According to DFT-PBE, skutterudite cobalt triantimonide has an a of 9.117 Å. Experiment gives it a = 9.034 Å (skutterudite, powder X-ray diffraction reference card).
According to vdW-DF2, Ba2In2Se5 in Pbca has an a of 12.753 Å, a lattice parameter b of 14.177 Å and a lattice parameter c of 13.755 Å. Experiment gives it a = 12.225, b = 13.657, c = 13.182 Å (diffraction, on the paper's own axes).